First-principles data

- K2NaNbO8 (space group I-42m): AM05 elastic stiffness coefficient c11 88.30 GPa, elastic stiffness coefficient c12 18.98 GPa, elastic stiffness coefficient c13 20.90 GPa, elastic stiffness coefficient c33 38.05 GPa, elastic stiffness coefficient c44 7.16 GPa
- Sc2S2Te (space group Immm): PBEsol K0 53 GPa
- W3Zn2CdIn6 (space group Fmmm), on the lattice of W3Zn2CdAl6: PBEsol D(E) averaged from about 0.4 eV below to about 0.4 eV above EF 0.213 states/eV per atom
- HfTi5Mo2Ga4 (space group C2/m), +2.4% biaxial strain in the (001) plane, other dimensions held: r2SCAN (remark: without LO-TO splitting) highest phonon wavenumber at q = 0 (without LO–TO splitting) 282 1/cm
- Ba2ZrSnO6 (space group Fm-3m): DD-RSH-CAM+SOC calculated electronic band gap 7.3 eV; vs experiment: BaZr0.5Sn0.5O3 (alloy, Pm-3m): band gap 4.2 eV (UV-vis diffuse reflectance at room temperature)
- IrGaGe (space group F-43m), on the lattice of CoGaGe: r2SCAN D(E) averaged from about 0.2 eV below to about 0.2 eV above EF 0.441 states/eV per atom, average band velocity magnitude at EF 8.821 10⁵ m/s
- Ra2MgCaSe4 (space group P2/m): PBEsol volume 30 Å3/atom
- Ti4SiC3 (space group Pm-3m): PBEsol ΔHf -0.5 eV/atom
- BiSbSTeSe (space group Cm), -1% biaxial strain in the (100) plane: r²SCAN+D3(BJ) minimum optical phonon frequency ω_min at the Γ point (imaginary modes negative) 31.63 1/cm
- Ac2SeSBr2 (space group P-4m2), +1% biaxial strain in the (001) plane: r2SCAN volume 34 Å3/atom
- YRuZn (space group P-6m2): vdW-DF2 volume 21 Å3/atom
- CuAl3As2Te2 (space group P-4m2): r2SCAN calculated min. direct gap 1.088 eV